Relaxed structures from a DFT study of Ag on B's site in BP (F-43m)

They can include metastable forms and reference structures, such as a clean host or a free molecule. Learned potentials proposed many of the starting structures, and made any amorphous part.

A periodic cell (AgB63P64), relaxed in r2SCAN:
128
Lattice="-9.0723 0 9.0723 0 9.0723 9.0723 -9.0723 9.0723 0" pbc="T T T"
B -4.532 2.266 2.266
B -0.004 2.334 2.332
B -2.273 4.544 2.269
B -9.07 6.76 2.31
B -4.546 6.811 2.264
B -11.368 9.068 2.307
B -6.792 9.075 2.296
P -3.404 3.404 3.404
P -5.673 5.672 3.402
P -7.942 7.937 3.412
P -10.207 10.211 3.416
B -2.274 2.269 4.543
B -9.067 4.537 4.538
B -4.539 4.538 4.539
B -0.003 4.534 4.532
B -11.339 6.804 4.539
B -6.803 6.807 4.541
B -9.073 9.073 4.542
B -4.536 9.07 4.538
B -6.808 11.343 4.543
P -5.674 3.402 5.672
P -7.938 5.672 5.671
P -3.401 5.673 5.672
P -10.209 7.941 5.675
P -5.667 7.94 5.674
P -12.481 10.206 5.674
P -7.94 10.206 5.676
P -10.206 12.475 5.671
B -9.07 2.311 6.763
B -4.546 2.265 6.811
B -11.339 4.542 6.803
B -6.805 4.541 6.807
B -9.073 6.806 6.804
B -4.53 6.809 6.81
B -11.344 9.074 6.806
B -6.804 9.072 6.806
B -9.075 11.34 6.806
B -4.536 11.34 6.807
B -11.343 13.605 6.807
B -6.805 13.6 6.801
P -7.943 3.413 7.938
P -10.208 5.677 7.939
P -5.669 5.675 7.939
P -12.478 7.94 7.938
P -7.939 7.939 7.939
P -3.394 7.944 7.944
P -14.756 10.196 7.941
P -10.207 10.205 7.939
P -5.67 10.206 7.94
P -12.479 12.472 7.941
P -7.939 12.47 7.939
P -10.2 14.736 7.933
B -11.367 2.307 9.068
B -6.792 2.297 9.076
B -9.075 4.544 9.073
B -4.538 4.538 9.071
B -11.346 6.807 9.072
B -6.803 6.808 9.074
Ag -18.087 9.055 9.056
B -13.615 9.071 9.073
B -9.073 9.071 9.073
B -4.534 9.073 9.073
B -11.342 11.339 9.072
B -6.803 11.34 9.073
B -9.072 13.605 9.072
B -6.767 15.823 9.056
B -11.354 15.851 9.073
P -10.208 3.417 10.211
P -12.481 5.674 10.206
P -7.94 5.677 10.207
P -14.758 7.939 10.196
P -10.209 7.938 10.205
P -5.669 7.941 10.207
P -12.477 10.205 10.204
P -7.938 10.206 10.205
P -3.398 10.204 10.203
P -14.73 12.494 10.211
P -10.205 12.471 10.204
P -5.666 12.473 10.205
P -12.487 14.724 10.209
P -7.937 14.737 10.204
P -16.889 10.406 10.403
P -10.352 16.853 10.385
B -6.807 4.543 11.343
B -9.074 6.807 11.341
B -4.533 6.807 11.34
B -11.343 9.072 11.338
B -6.804 9.074 11.339
B -13.608 11.339 11.339
B -9.071 11.34 11.339
B -11.337 13.602 11.341
B -6.804 13.605 11.339
P -10.208 5.672 12.475
P -12.479 7.94 12.472
P -7.937 7.94 12.471
P -14.73 10.213 12.494
P -10.205 10.205 12.469
P -5.668 10.206 12.473
P -17.016 12.508 12.508
P -12.475 12.474 12.473
P -7.939 12.475 12.474
P -14.741 14.747 12.473
P -10.206 14.716 12.5
P -12.491 17.016 12.497
B -11.343 6.808 13.605
B -6.806 6.801 13.602
B -9.073 9.071 13.604
B -4.533 9.07 13.604
B -11.337 11.341 13.602
B -6.805 11.339 13.606
B -13.608 13.607 13.607
P -10.2 7.933 14.738
P -12.487 10.213 14.725
P -7.939 10.203 14.737
P -14.741 12.473 14.745
P -10.207 12.5 14.717
P -17.017 14.705 14.707
P -12.476 14.746 14.744
P -14.721 17.014 14.715
B -18.136 15.805 15.806
B -15.84 18.128 15.826
B -11.352 9.073 15.854
B -13.609 15.876 15.876
P -16.85 16.803 16.805
P -10.351 10.387 16.857
P -12.491 12.497 17.013
P -14.721 14.713 17.013
B -13.603 13.603 18.142

A periodic cell (AgB63P64, charge +2), relaxed in r2SCAN:
128
Lattice="-9.0723 0 9.0723 0 9.0723 9.0723 -9.0723 9.0723 0" pbc="T T T"
Ag -0.009 0.013 0.009
B -2.299 2.297 0.006
B -4.537 4.537 0.012
B -6.774 6.774 0.01
B -2.301 0.006 2.298
B -4.537 2.27 2.266
B -0.008 2.298 2.297
B -6.801 4.535 2.267
B -2.268 4.536 2.266
B -9.061 6.768 2.3
B -4.534 6.801 2.267
B -6.771 9.061 2.297
P -3.4 3.401 3.399
P -5.67 5.67 3.401
P -7.94 7.94 3.413
P -10.203 10.202 3.413
B -4.538 0.013 4.536
B -6.802 2.27 4.532
B -2.268 2.269 4.535
B -9.057 4.537 4.535
B -4.535 4.534 4.533
B -0.014 4.538 4.535
B -11.341 6.806 4.539
B -6.802 6.802 4.536
B -2.269 6.801 4.531
B -9.071 9.071 4.541
B -4.536 9.056 4.534
B -6.807 11.34 4.538
P -5.67 3.402 5.669
P -7.937 5.674 5.672
P -3.403 5.671 5.667
P -10.206 7.939 5.673
P -5.673 7.937 5.671
P -12.471 10.207 5.671
P -7.938 10.206 5.674
P -10.207 12.472 5.671
B -6.774 0.011 6.772
B -9.06 2.299 6.768
B -4.534 2.27 6.8
B -11.34 4.542 6.804
B -6.803 4.537 6.8
B -2.27 4.535 6.799
B -13.604 6.806 6.804
B -9.072 6.806 6.803
B -4.538 6.802 6.8
B -0.011 6.774 6.772
B -11.339 9.073 6.803
B -6.805 9.071 6.802
B -2.299 9.061 6.769
B -9.073 11.338 6.803
B -4.542 11.34 6.804
B -6.806 13.604 6.805
P -7.94 3.416 7.939
P -10.206 5.677 7.936
P -5.674 5.673 7.934
P -12.468 7.94 7.937
P -7.938 7.939 7.937
P -3.416 7.94 7.937
P -14.727 10.204 7.939
P -10.206 10.206 7.938
P -5.676 10.206 7.937
P -12.471 12.473 7.935
P -7.939 12.468 7.937
P -10.204 14.728 7.939
B -6.77 2.3 9.059
B -9.072 4.543 9.069
B -4.538 4.537 9.056
B -11.339 6.806 9.071
B -6.804 6.805 9.069
B -2.303 6.768 9.059
B -13.599 9.072 9.071
B -9.072 9.072 9.069
B -4.543 9.072 9.069
B -11.34 11.34 9.069
B -6.805 11.339 9.071
B -9.072 13.6 9.07
P -10.202 3.414 10.2
P -12.47 5.673 10.205
P -7.939 5.676 10.204
P -14.727 7.94 10.202
P -10.205 7.94 10.204
P -5.676 7.94 10.204
P -12.468 10.207 10.205
P -7.94 10.205 10.204
P -3.415 10.202 10.201
P -14.716 12.502 10.214
P -10.207 12.469 10.205
P -5.673 12.472 10.204
P -12.503 14.715 10.215
P -7.941 14.729 10.202
P -16.818 10.393 10.388
P -10.393 16.815 10.39
B -6.807 4.541 11.337
B -9.073 6.805 11.337
B -4.542 6.806 11.338
B -11.34 9.07 11.338
B -6.805 9.074 11.337
B -13.603 11.34 11.337
B -9.071 11.34 11.337
B -11.34 13.603 11.338
P -10.207 5.672 12.469
P -12.472 7.936 12.47
P -7.939 7.94 12.466
P -14.715 10.219 12.5
P -10.207 10.207 12.466
P -5.673 10.208 12.47
P -17.004 12.501 12.499
P -12.476 12.476 12.473
P -7.937 12.473 12.469
P -14.744 14.744 12.473
P -10.217 14.715 12.5
P -12.502 17.004 12.5
B -6.807 6.807 13.602
B -9.073 9.073 13.597
B -11.339 11.34 13.6
B -13.61 13.609 13.607
P -10.204 7.941 14.726
P -12.502 10.219 14.713
P -7.941 10.204 14.725
P -14.744 12.474 14.741
P -10.218 12.502 14.713
P -17.002 14.718 14.716
P -12.475 14.743 14.741
P -14.718 17.002 14.716
P -10.39 10.392 16.816
P -16.828 16.829 16.826
P -12.501 12.501 17.001
P -14.718 14.718 16.999

A periodic cell (AgB63P64, charge -1, atomic moments summing to 0.6 μB), relaxed in r2SCAN with forces of up to 0.11 eV/Å left:
128
Lattice="-9.0723 0 9.0723 0 9.0723 9.0723 -9.0723 9.0723 0" pbc="T T T"
P -3.401 3.402 3.403
P -5.672 5.672 3.403
P -7.939 7.942 3.405
P -10.207 10.208 3.405
B -9.075 4.539 4.536
B -4.538 4.537 4.539
B -11.341 6.808 4.537
B -6.807 6.807 4.539
B -13.605 9.07 4.533
B -9.074 9.075 4.539
B -4.536 9.074 4.537
B -11.341 11.34 4.541
P -5.674 3.4 5.675
P -7.94 5.67 5.672
P -3.402 5.672 5.672
P -10.205 7.939 5.673
P -5.67 7.941 5.67
P -12.477 10.204 5.673
P -7.937 10.208 5.671
P -10.205 12.477 5.673
B -11.342 4.536 6.806
B -6.809 4.536 6.809
B -13.604 6.802 6.802
B -9.073 6.805 6.808
B -4.539 6.807 6.807
B -11.34 9.072 6.807
B -6.805 9.075 6.805
B -13.613 11.337 6.811
B -9.072 11.341 6.806
B -11.337 13.612 6.81
P -7.942 3.399 7.942
P -10.207 5.668 7.939
P -5.671 5.669 7.94
P -12.474 7.936 7.94
P -7.937 7.94 7.939
P -3.406 7.942 7.939
P -14.75 10.197 7.941
P -10.206 10.207 7.94
P -5.67 10.208 7.937
P -12.474 12.474 7.94
P -7.936 12.475 7.937
P -10.198 14.748 7.939
B -9.074 4.536 9.075
B -4.536 4.539 9.075
B -11.34 6.804 9.073
B -6.807 6.805 9.073
B -13.608 9.072 9.073
B -9.072 9.073 9.074
B -4.539 9.075 9.074
B -11.341 11.34 9.075
B -6.804 11.342 9.072
B -15.848 11.37 9.083
B -9.072 13.606 9.072
B -11.369 15.851 9.078
P -10.209 3.402 10.209
P -12.477 5.669 10.205
P -7.938 5.668 10.208
P -14.746 7.937 10.201
P -10.207 7.938 10.208
P -5.672 7.938 10.206
P -12.475 10.206 10.208
P -7.937 10.208 10.207
P -3.406 10.208 10.207
P -14.723 12.491 10.202
P -10.207 12.474 10.208
P -5.672 12.477 10.206
P -12.491 14.727 10.202
P -7.938 14.747 10.199
P -16.862 10.375 10.388
P -10.37 16.871 10.368
B -11.34 4.54 11.34
B -6.806 4.535 11.342
B -13.609 6.808 11.339
B -9.073 6.804 11.34
B -4.537 6.807 11.341
B -11.34 9.073 11.341
B -6.806 9.072 11.341
B -13.607 11.341 11.342
B -9.074 11.34 11.342
B -4.541 11.341 11.342
B -11.341 13.609 11.341
B -6.809 13.612 11.338
B -15.839 9.081 11.38
B -18.137 11.387 11.388
B -9.078 15.851 11.368
B -11.382 18.139 11.381
P -10.205 5.67 12.478
P -12.475 7.939 12.476
P -7.938 7.936 12.475
P -14.721 10.199 12.496
P -10.207 10.206 12.476
P -5.672 10.205 12.478
P -17.022 12.497 12.5
P -12.473 12.473 12.473
P -7.939 12.475 12.475
P -14.743 14.741 12.471
P -10.202 14.727 12.491
P -12.496 17.02 12.497
B -11.338 6.809 13.61
B -9.072 9.071 13.608
B -15.876 11.342 13.608
B -11.342 11.341 13.607
B -6.811 11.337 13.613
B -18.14 13.607 13.607
B -13.608 13.609 13.608
B -15.873 15.874 13.605
P -10.201 7.937 14.748
P -12.496 10.2 14.722
P -14.744 12.471 14.743
P -10.202 12.492 14.724
P -17.017 14.714 14.715
P -12.471 14.742 14.743
P -14.714 17.015 14.715
P -7.94 10.197 14.751
B -11.38 9.081 15.84
B -9.083 11.37 15.848
B -18.124 15.823 15.824
B -15.828 18.122 15.828
B -13.609 11.343 15.876
B -15.873 13.606 15.873
P -16.827 16.816 16.829
P -10.389 10.375 16.864
P -12.499 12.497 17.022
P -14.714 14.714 17.018
B -11.39 11.387 18.137
B -13.606 13.607 18.14
B -15.823 15.823 18.125
Ag -18.11 18.139 18.111

A periodic cell (AgB63P64, charge +1, atomic moments summing to 0.6 μB), relaxed in r2SCAN:
128
Lattice="-9.0723 0 9.0723 0 9.0723 9.0723 -9.0723 9.0723 0" pbc="T T T"
B -4.533 4.534 0.002
B -2.311 0.004 2.307
B -0.001 2.303 2.302
B -6.804 4.537 2.267
B -9.063 6.778 2.294
B -6.765 9.066 2.302
P -3.403 3.402 3.399
P -5.67 5.672 3.4
P -7.937 7.941 3.411
P -10.204 10.206 3.413
B -4.535 0.007 4.531
B -2.269 2.271 4.537
B -9.063 4.537 4.535
B -4.536 4.537 4.535
B -0.005 4.535 4.531
B -11.341 6.807 4.538
B -6.803 6.803 4.538
B -9.072 9.072 4.539
B -4.537 9.065 4.535
B -6.806 11.34 4.539
P -5.671 3.402 5.669
P -7.938 5.67 5.671
P -3.402 5.673 5.669
P -10.206 7.94 5.673
P -5.672 7.939 5.67
P -12.474 10.207 5.67
P -7.94 10.206 5.674
P -10.205 12.475 5.67
B -9.066 2.291 6.774
B -4.534 2.27 6.803
B -11.34 4.54 6.804
B -6.806 4.534 6.803
B -2.268 4.538 6.802
B -13.603 6.805 6.802
B -9.072 6.804 6.802
B -4.539 6.803 6.802
B -11.34 9.074 6.803
B -6.806 9.07 6.803
B -2.304 9.068 6.764
B -9.073 11.341 6.804
B -4.542 11.34 6.803
B -6.805 13.605 6.802
P -7.942 3.405 7.94
P -10.206 5.674 7.938
P -5.674 5.672 7.935
P -12.47 7.939 7.937
P -7.941 7.938 7.937
P -3.413 7.942 7.935
P -14.733 10.201 7.936
P -10.206 10.206 7.938
P -5.677 10.207 7.936
P -12.471 12.475 7.937
P -7.939 12.473 7.937
P -10.201 14.739 7.936
B -6.775 2.292 9.063
B -9.073 4.539 9.07
B -4.538 4.538 9.061
B -15.831 6.764 9.069
B -11.341 6.804 9.071
B -6.806 6.805 9.07
B -2.297 6.779 9.062
B -13.603 9.071 9.071
B -9.073 9.072 9.071
B -4.543 9.073 9.069
B -11.338 11.341 9.07
B -6.806 11.341 9.071
B -2.305 11.374 9.071
B -9.071 13.607 9.07
P -10.204 3.407 10.202
P -12.473 5.67 10.205
P -7.94 5.674 10.203
P -14.734 7.937 10.202
P -10.206 7.938 10.204
P -5.676 7.94 10.203
P -12.47 10.206 10.204
P -7.94 10.207 10.203
P -3.415 10.206 10.202
P -14.72 12.495 10.212
P -10.205 12.474 10.203
P -5.673 12.476 10.203
P -12.497 14.723 10.211
P -7.937 14.74 10.199
P -16.837 10.379 10.389
P -10.393 16.847 10.39
B -11.34 4.535 11.338
B -6.807 4.539 11.337
B -13.604 6.803 11.339
B -9.073 6.804 11.338
B -4.542 6.807 11.338
B -11.339 9.071 11.337
B -6.806 9.074 11.337
B -13.603 11.339 11.337
B -9.072 11.341 11.337
B -4.54 11.342 11.338
B -11.34 13.605 11.337
P -10.207 5.671 12.47
P -12.473 7.939 12.472
P -7.94 7.94 12.467
P -14.718 10.213 12.498
P -10.206 10.206 12.467
P -5.673 10.208 12.471
P -17.009 12.498 12.498
P -12.475 12.476 12.472
P -7.939 12.475 12.47
P -14.745 14.744 12.472
P -10.215 14.723 12.494
P -12.502 17.011 12.499
B -11.34 6.804 13.603
B -6.805 6.805 13.6
B -9.073 9.072 13.6
B -11.34 11.339 13.6
B -6.805 11.342 13.605
B -13.609 13.608 13.606
P -10.204 7.939 14.732
P -12.5 10.214 14.715
P -7.939 10.202 14.732
P -14.745 12.475 14.741
P -10.216 12.496 14.718
P -17.009 14.717 14.714
P -12.475 14.744 14.741
P -14.715 17.01 14.712
B -9.071 6.765 15.829
B -6.756 9.071 15.825
P -10.391 10.377 16.837
P -16.817 16.826 16.815
P -12.501 12.499 17.005
P -14.716 14.717 17.006
Ag -18.13 18.127 18.13

A periodic cell (AgB26P27, charge +1, net moment 1 μB), relaxed in HSE06 with forces of up to 0.15 eV/Å left:
54
Lattice="-6.8043 0 6.8043 0 6.8043 6.8043 -6.8043 6.8043 0" pbc="T T T"
B -2.312 2.317 0.019
B -4.491 4.49 0.019
B -2.276 0.022 2.282
B -4.54 2.263 2.288
B -0.019 2.284 2.285
B -6.784 4.522 2.285
B -2.263 4.544 2.288
B -4.528 6.784 2.282
P -3.401 3.403 3.406
P -5.673 5.674 3.417
P -7.934 7.937 3.417
B -6.812 2.308 4.51
B -9.071 4.538 4.545
B -4.534 4.536 4.546
B -11.307 6.803 4.513
B -6.804 6.806 4.55
B -2.3 6.808 4.514
B -9.073 9.074 4.546
B -4.537 9.073 4.545
B -6.795 11.302 4.51
P -5.686 3.417 5.667
P -7.939 5.672 5.671
P -3.411 5.686 5.669
P -10.196 7.925 5.669
P -5.668 7.939 5.671
P -7.922 10.194 5.667
B -4.541 2.268 6.769
B -6.808 4.545 6.815
B -2.262 4.538 6.769
B -9.067 6.801 6.815
B -4.54 6.81 6.816
B -6.8 9.066 6.815
P -7.944 3.416 7.936
P -10.197 5.665 7.935
P -5.673 5.676 7.939
P -7.935 7.935 7.939
P -3.41 7.946 7.935
P -5.663 10.195 7.936
P -10.206 10.207 7.96
P -12.346 8.077 8.116
P -8.066 12.338 8.116
B -4.543 4.543 9.077
B -6.803 6.805 9.082
B -9.064 9.068 9.077
P -7.928 5.678 10.215
P -10.211 7.941 10.204
P -5.679 7.933 10.214
P -12.476 10.198 10.201
P -7.935 10.217 10.201
P -10.201 12.474 10.204
P -8.164 8.18 12.318
P -12.247 12.235 12.318
P -10.206 10.208 12.486
Ag -6.804 6.805 13.463

A periodic cell (AgB26P27, charge -1, net moment 1 μB), relaxed in HSE06 with forces of up to 0.12 eV/Å left:
54
Lattice="-6.8043 0 6.8043 0 6.8043 6.8043 -6.8043 6.8043 0" pbc="T T T"
B -4.534 2.27 2.268
B -6.796 4.527 2.3
B -9.079 6.812 2.299
B -4.518 6.809 2.301
B -6.803 9.099 2.301
P -3.397 3.409 3.399
P -5.666 5.678 3.407
P -7.933 7.945 3.406
B -6.815 2.311 4.505
B -9.067 4.543 4.545
B -4.53 4.542 4.55
B -6.8 6.812 4.549
B -9.069 9.08 4.549
P -5.672 3.405 5.667
P -7.935 5.677 5.672
P -3.388 5.683 5.667
P -10.211 7.939 5.667
P -5.663 7.946 5.671
P -7.926 10.219 5.667
B -9.091 2.304 6.796
B -4.526 2.286 6.81
B -11.311 4.515 6.796
B -6.8 4.543 6.813
B -9.073 6.81 6.813
B -4.526 6.812 6.812
B -6.798 9.081 6.813
B -9.07 11.34 6.81
P -7.933 3.4 7.932
P -10.215 5.677 7.933
P -5.665 5.678 7.938
P -7.934 7.944 7.937
P -3.383 7.946 7.932
P -10.2 10.215 7.932
P -5.665 10.223 7.932
P -12.362 8.064 8.106
P -8.034 12.37 8.098
B -9.064 4.548 9.072
B -6.799 6.812 9.08
B -9.065 9.077 9.081
B -11.337 11.35 9.081
P -7.934 5.677 10.21
P -10.205 7.929 10.203
P -5.665 7.946 10.21
P -12.486 10.21 10.203
P -7.917 10.218 10.202
P -10.197 12.497 10.203
B -9.099 6.829 11.309
B -11.335 9.08 11.349
B -13.588 11.313 11.309
B -11.303 13.599 11.308
P -8.118 8.14 12.299
P -12.285 12.286 12.298
P -10.201 10.214 12.489
Ag -6.792 6.817 13.492

A periodic cell (AgB26P27, charge -2), relaxed in HSE06:
54
Lattice="-6.8043 0 6.8043 0 6.8043 6.8043 -6.8043 6.8043 0" pbc="T T T"
B -9.091 6.791 2.3
P -3.401 3.404 3.398
P -5.672 5.675 3.388
P -7.935 7.937 3.388
B -9.072 4.536 4.545
B -4.539 4.542 4.544
B -6.804 6.806 4.542
B -9.068 9.069 4.544
B -4.534 9.075 4.546
P -5.67 3.395 5.67
P -7.939 5.671 5.67
P -3.389 5.672 5.669
P -10.218 7.939 5.669
P -5.668 7.94 5.67
P -7.937 10.216 5.669
B -6.802 4.537 6.812
B -9.075 6.807 6.812
B -4.532 6.804 6.812
B -11.312 9.107 6.831
B -6.805 9.075 6.812
B -9.101 11.306 6.83
P -7.932 3.39 7.934
P -10.222 5.677 7.934
P -5.667 5.671 7.941
P -7.939 7.941 7.941
P -3.385 7.935 7.934
P -10.206 10.207 7.912
P -5.674 10.222 7.934
P -12.347 8.074 8.079
P -8.068 12.338 8.082
B -9.066 4.544 9.072
B -11.321 6.821 9.104
B -6.803 6.805 9.082
B -13.594 9.095 9.102
B -9.072 9.075 9.084
B -4.541 9.067 9.072
B -11.338 11.341 9.083
B -6.817 11.32 9.103
P -7.935 5.674 10.218
P -10.208 7.917 10.205
P -5.671 7.937 10.218
P -12.496 10.206 10.205
P -7.914 10.209 10.205
P -10.203 12.499 10.205
B -9.102 6.834 11.318
B -6.828 9.106 11.322
B -13.583 11.309 11.322
B -11.309 13.582 11.319
P -8.103 8.112 12.316
P -12.308 12.303 12.316
P -10.206 10.208 12.494
Ag -6.807 6.803 13.537
B -9.092 9.097 13.597
B -11.32 11.318 13.597

A periodic cell (AgB26P27, net moment 2 μB), relaxed in HSE06:
54
Lattice="-6.8043 0 6.8043 0 6.8043 6.8043 -6.8043 6.8043 0" pbc="T T T"
B -2.31 2.314 0.02
B -4.493 4.492 0.02
B -2.279 0.009 2.284
B -4.542 2.262 2.287
B -0.007 2.284 2.284
B -6.796 4.522 2.284
B -2.261 4.545 2.287
B -4.524 6.798 2.284
P -3.401 3.403 3.405
P -5.674 5.675 3.399
P -7.933 7.936 3.399
B -6.818 2.305 4.523
B -9.069 4.54 4.546
B -4.539 4.541 4.542
B -11.308 6.793 4.523
B -6.804 6.805 4.543
B -2.299 6.818 4.523
B -9.069 9.07 4.542
B -4.538 9.071 4.545
B -6.789 11.305 4.523
P -5.677 3.411 5.668
P -7.937 5.674 5.671
P -3.407 5.678 5.669
P -10.201 7.933 5.669
P -5.671 7.938 5.671
P -7.93 10.199 5.668
B -4.516 2.292 6.794
B -6.805 4.543 6.815
B -2.286 4.514 6.793
B -9.069 6.804 6.815
B -4.539 6.807 6.815
B -6.803 9.068 6.815
P -7.94 3.41 7.938
P -10.202 5.669 7.939
P -5.671 5.675 7.944
P -7.936 7.936 7.944
P -3.406 7.942 7.939
P -10.206 10.208 7.933
P -5.667 10.2 7.938
P -12.348 8.073 8.077
P -8.064 12.342 8.077
B -6.804 6.805 9.088
B -9.07 9.073 9.079
B -11.341 11.342 9.079
P -7.93 5.677 10.224
P -10.212 7.933 10.202
P -5.677 7.934 10.224
P -12.482 10.2 10.2
P -7.93 10.215 10.2
P -10.199 12.482 10.202
P -8.156 8.166 12.327
P -12.256 12.248 12.327
P -10.206 10.207 12.482
Ag -6.804 6.805 13.461

A periodic cell (AgB26P27), relaxed in HSE06:
54
Lattice="-6.8043 0 6.8043 0 6.8043 6.8043 -6.8043 6.8043 0" pbc="T T T"
B -4.535 2.265 2.272
B -0.015 2.289 2.305
B -6.788 4.517 2.305
B -2.268 4.541 2.272
B -9.081 6.817 2.301
B -4.527 6.794 2.301
P -3.401 3.403 3.405
P -5.668 5.67 3.425
P -7.939 7.941 3.425
B -9.072 4.537 4.545
B -4.536 9.074 4.545
B -4.529 4.533 4.559
B -6.804 6.805 4.557
B -9.078 9.078 4.559
P -5.686 3.401 5.667
P -7.941 5.67 5.675
P -3.394 5.687 5.669
P -10.213 7.923 5.669
P -5.666 7.941 5.675
P -7.921 10.21 5.667
B -4.56 2.251 6.789
B -6.807 4.538 6.814
B -2.243 4.556 6.789
B -9.076 6.802 6.814
B -4.531 6.809 6.814
B -6.801 9.073 6.814
P -7.943 3.401 7.931
P -10.217 5.667 7.93
P -5.67 5.674 7.935
P -7.937 7.936 7.935
P -3.39 7.944 7.93
P -5.664 10.21 7.931
P -10.206 10.208 7.957
P -12.381 8.051 8.137
P -8.031 12.365 8.137
B -4.542 4.544 9.078
B -6.804 6.805 9.076
B -9.065 9.067 9.078
P -7.936 5.673 10.204
P -10.209 7.932 10.204
P -5.671 7.938 10.204
P -12.483 10.204 10.204
P -7.928 10.211 10.204
P -10.203 12.483 10.204
B -9.105 6.817 11.3
B -6.815 9.112 11.297
B -13.597 11.303 11.297
B -11.306 13.599 11.3
P -8.124 8.142 12.296
P -12.288 12.273 12.296
P -10.206 10.208 12.491
Ag -6.804 6.805 13.504
B -9.099 9.107 13.597
B -11.312 11.308 13.597

A periodic cell (AgB26P27, charge +2, net moment 2 μB), relaxed in HSE06 with forces of up to 0.25 eV/Å left:
54
Lattice="-6.8043 0 6.8043 0 6.8043 6.8043 -6.8043 6.8043 0" pbc="T T T"
B -2.294 2.298 0.009
B -4.509 4.508 0.009
B -2.292 0.029 2.298
B -4.533 2.271 2.272
B -0.023 2.295 2.298
B -6.78 4.511 2.298
B -2.27 4.535 2.271
B -4.511 6.778 2.298
P -3.401 3.403 3.4
P -5.673 5.673 3.421
P -7.934 7.937 3.421
B -4.514 0.026 4.51
B -6.783 2.294 4.51
B -2.271 2.273 4.541
B -4.532 4.534 4.541
B -0.02 4.513 4.509
B -6.804 6.805 4.548
B -2.289 6.781 4.51
B -9.071 4.537 4.55
B -4.536 9.074 4.551
P -5.68 3.418 5.669
P -7.936 5.674 5.672
P -3.416 5.68 5.67
P -10.191 7.931 5.669
P -5.671 7.937 5.672
P -7.928 10.192 5.669
B -4.532 2.275 6.767
B -6.807 4.542 6.81
B -2.271 4.532 6.767
B -9.068 6.802 6.81
B -4.539 6.809 6.81
B -6.8 9.068 6.81
P -7.938 3.413 7.93
P -10.198 5.669 7.928
P -5.674 5.677 7.931
P -7.933 7.934 7.931
P -3.409 7.942 7.929
P -5.669 10.198 7.93
P -10.206 10.207 7.974
P -12.303 8.114 8.151
P -8.108 12.301 8.15
B -4.548 4.549 9.076
B -6.804 6.805 9.069
B -9.059 9.062 9.076
P -7.934 5.673 10.189
P -5.674 7.937 10.188
P -10.203 7.95 10.212
P -12.466 10.209 10.211
P -7.945 10.206 10.211
P -10.209 12.465 10.212
P -8.147 8.155 12.274
P -12.264 12.26 12.274
P -10.206 10.207 12.483
Ag -6.804 6.805 13.563

A periodic cell (AgB26P27, charge +2), relaxed in HSE06:
54
Lattice="-6.8043 0 6.8043 0 6.8043 6.8043 -6.8043 6.8043 0" pbc="T T T"
B -2.333 2.335 0.057
B -4.47 4.471 0.057
B -2.267 0.027 2.262
B -4.545 2.26 2.311
B -0.02 2.273 2.265
B -6.783 4.533 2.265
B -2.258 4.547 2.311
B -4.536 6.779 2.262
P -3.401 3.403 3.414
P -5.675 5.676 3.408
P -7.933 7.935 3.408
B -6.819 2.315 4.528
B -9.063 4.545 4.546
B -4.539 4.54 4.541
B -11.305 6.802 4.534
B -6.804 6.805 4.539
B -2.302 6.809 4.534
B -9.068 9.071 4.541
B -4.544 9.066 4.546
B -6.788 11.296 4.529
P -5.686 3.427 5.668
P -7.931 5.68 5.674
P -3.423 5.685 5.67
P -10.184 7.925 5.67
P -5.676 7.931 5.674
P -7.921 10.184 5.668
B -4.527 2.28 6.755
B -6.808 4.549 6.818
B -2.276 4.526 6.755
B -9.063 6.801 6.819
B -4.544 6.81 6.819
B -6.799 9.062 6.818
P -7.945 3.432 7.948
P -10.179 5.664 7.948
P -5.679 5.682 7.943
P -7.929 7.929 7.943
P -3.428 7.947 7.948
P -5.663 10.179 7.948
P -10.206 10.208 7.96
P -12.341 8.077 8.069
P -8.071 12.338 8.069
B -4.543 4.542 9.071
B -6.804 6.805 9.096
B -9.064 9.069 9.071
P -7.919 5.684 10.235
P -5.688 7.926 10.235
P -10.215 7.955 10.199
P -12.466 10.189 10.193
P -7.946 10.226 10.193
P -10.196 12.46 10.199
P -8.212 8.227 12.352
P -12.199 12.188 12.352
P -10.206 10.207 12.472
Ag -6.804 6.805 13.344

A periodic cell (AgB26P27, charge +1, net moment 1 μB), relaxed in DD-RSH-CAM with forces of up to 0.21 eV/Å left:
54
Lattice="-6.8043 0 6.8043 0 6.8043 6.8043 -6.8043 6.8043 0" pbc="T T T"
B -2.311 2.316 0.019
B -4.492 4.491 0.019
B -2.276 0.023 2.283
B -4.54 2.264 2.288
B -0.02 2.284 2.286
B -6.783 4.522 2.286
B -2.263 4.543 2.288
B -4.527 6.783 2.283
P -3.401 3.403 3.406
P -5.673 5.674 3.418
P -7.934 7.936 3.417
B -6.811 2.308 4.509
B -9.071 4.538 4.546
B -4.534 4.536 4.546
B -11.307 6.805 4.513
B -2.3 6.806 4.513
B -9.073 9.075 4.546
B -4.537 9.073 4.546
B -6.797 11.302 4.509
B -6.804 6.806 4.55
P -5.685 3.417 5.667
P -7.939 5.672 5.671
P -3.412 5.685 5.669
P -10.195 7.925 5.669
P -5.668 7.939 5.671
P -7.922 10.194 5.667
B -4.54 2.269 6.768
B -6.808 4.545 6.815
B -2.264 4.537 6.768
B -9.067 6.801 6.815
B -4.54 6.81 6.816
B -6.8 9.066 6.815
P -7.944 3.416 7.935
P -10.197 5.665 7.935
P -5.673 5.676 7.938
P -7.934 7.935 7.939
P -3.41 7.946 7.935
P -5.664 10.195 7.935
P -10.206 10.207 7.962
P -12.339 8.084 8.121
P -8.073 12.332 8.121
B -4.544 4.543 9.077
B -6.803 6.805 9.081
B -9.064 9.068 9.078
P -7.928 5.678 10.213
P -10.21 7.941 10.205
P -5.679 7.933 10.213
P -12.476 10.199 10.202
P -7.935 10.216 10.202
P -10.202 12.474 10.205
P -8.17 8.185 12.31
P -12.242 12.23 12.31
P -10.206 10.208 12.487
Ag -6.804 6.805 13.465
